Calculations on the (100) surface of Cd5S2Se2Te (I-4m2) (4.3 Å film) with PBEsol yield a calculated band-gap energy of 1.5 eV.

Calculations on InAl3As4 (P-43m, cubic) with HSE06@PBE yield a calculated band-gap energy of 2.1 eV.

Calculations on the Al4GaP5 (100) surface (Imm2, orthorhombic) (d_slab = 7.8 Å) with HSE06@PBE yield a calculated band-gap energy of 2.2 eV.

Measurements on bulk RuSe2 (Pa-3) find a band gap of 0.76 eV (single crystal, optical absorption). With HSE06@PBE, we obtain for the pyrite-type RuSe2 (001) surface (d_slab = 11.9 Å) a calculated band-gap energy of 1.2 eV.

Calculations on NiPtSi2 (Pmn21, orthorhombic) with r²SCAN+rVV10 yield a calculated band-gap energy of 0.0 eV.

With PBE, we obtain for the Sn8CuAu (010) surface (C222, orthorhombic) (d_slab = 18.3 Å) a calculated band-gap energy of 0.0 eV.

When ZrO2 (P21/c) is measured, the band gap is 5.3 eV. With PBE0@PBE, we obtain for monoclinic ZrO2 (P21/c, monoclinic) a calculated band-gap energy of 6.4 eV.

Measurements on HfS2 (1T, CdI2-type, P-3m1) find a band gap of 1.99 eV (300 K, optical absorption). With PBE0@PBE, we obtain for HfS2 (I-42d, tetragonal) a calculated band-gap energy of 4.2 eV.

With RPBE, we obtain for the CsCl-type CdCa (110) surface (d_slab = 16.0 Å) a calculated band-gap energy of 0.0 eV.

Calculations on GeTiO3 (P4mm) with GW (G₀W₀@PBE) yield a calculated band-gap energy of 2.7 eV.

As measured, GaS (3-layer polytype, R3m) has a band gap of 2.53 eV (nanostructure, optical). With HSE06@PBE, we obtain for a nanosheet of GaS (R3m, rhombohedral) (3L) a calculated band-gap energy of 2.6 eV.

In experiments on AlGaO3 (alloy, R-3c), the band gap is 6.45 eV (film, XPS energy-loss onset). With LDA+SOC, we obtain for a nanosheet of AlGaO3 (R3m, rhombohedral) (3L) a calculated band-gap energy of 0.0 eV.

With HSE06@PBE, we obtain for the (010) surface of GeSiN2O (Cc) (11.2 Å film) a calculated band-gap energy of 3.9 eV.

Calculations on a film with its surfaces parallel to the (001) planes of NbB (film thickness ~8 Å) with PBEsol yield a calculated band-gap energy of 0.0 eV.

Calculations on AlInO3 (R3c, rhombohedral) with PBE yield a calculated band-gap energy of 2.4 eV.

With PBE, we obtain for the V2CN (110) surface (P4/mmm, tetragonal) (d_slab = 4.1 Å) a calculated band-gap energy of 0.0 eV.

Calculations on a nanosheet of Ag2ReCl6 (R-3, rhombohedral) (1L) with r2SCAN yield a calculated band-gap energy of 1.4 eV.

Calculations on Sr3TiMoO8 (R3m) with PBE yield a calculated band-gap energy of 2.4 eV.

In the lab, GaP (wurtzite, P63mc) shows a band gap of 2.13 eV (nanostructure, 4 K). With PBE, we obtain for wurtzite GaP (P63mc) a calculated band-gap energy of 1.5 eV.

With PBE+D3(BJ), we obtain for a nanosheet of BiSbTe3 (C2/m, monoclinic) (1L) a calculated band-gap energy of 0.9 eV.

In the lab, bulk Sb2SeTe2 (R-3m) shows a band gap of 0.34 eV (296 K, optical transmission). With PBEsol+D3, we obtain for a sheet of tetradymite-type Sb2SeTe2 (R-3m) (1 layer) a calculated band-gap energy of 0.6 eV.

Calculations on AlGaS3 (R-3, rhombohedral) with HSE06@PBE yield a calculated band-gap energy of 2.6 eV.

In the lab, bulk InLiS2 (orthorhombic, Pna21) shows a band gap of 3.57 eV (direct). Calculations on the InLiS2 (11-20) surface (R3m, rhombohedral) (d_slab = 3.8 Å) with HSE06@PBE yield a calculated band-gap energy of 4.0 eV.

Measurements on CdSe (F-43m) find a band gap of 1.7 eV (sphalerite, 300 K, direct). With optB88-vdW, we obtain for zinc-blende CdSe a calculated band-gap energy of 0.4 eV.

With revPBE, we obtain for the NbTaLi2O6 (11-20) surface (R-3, rhombohedral) (d_slab = 5.2 Å) (remark: doubtful: the cells may differ in a second way, such as a distortion that only some of them made, so their differences needn't come from the stated change) a calculated band-gap energy of 3.6 eV.

In experiments on MoSSe (P3m1), the optical gap is 1.78 eV (film, 1 layer, 0 K, photoluminescence of the neutral exciton). Calculations on 3R-MoSSe (R3m, rhombohedral) with LDA yield a calculated band-gap energy of 0.6 eV.

In experiments on MgF2 (P42/mnm), the band gap is 12.2 eV. Calculations on fluorite-type MgF2 (Fm-3m, cubic) with mBJ yield a calculated band-gap energy of 10.1 eV.

Calculations on Al2BAs3 (P3m1, trigonal) with PBEsol yield a calculated band-gap energy of 0.3 eV.

With WC, we obtain for a nanosheet of CdMgCl4 (C2/m, monoclinic) (1L) a calculated band-gap energy of 4.1 eV.

In the lab, bulk GaAs0.6P0.4 (alloy, F-43m) shows a band gap of 1.91 eV (300 K). Calculations on the (100) surface of Ga5P2As3 (Imm2) (5.9 Å film) with HSE06@PBE yield a calculated band-gap energy of 0.9 eV.

As measured, Ga0.75Al0.25As (alloy, F-43m) has a band gap of 1.81 eV (film, 300 K, direct, reflectivity). Calculations on the (11-20) surface of Ga3AlAs4 (P3m1) (8.0 Å film) with HSE06@PBE yield a calculated band-gap energy of 2.1 eV.

With HSE06, we obtain for Hf2SrBaO6 (Fm-3m, cubic) a calculated band-gap energy of 5.2 eV.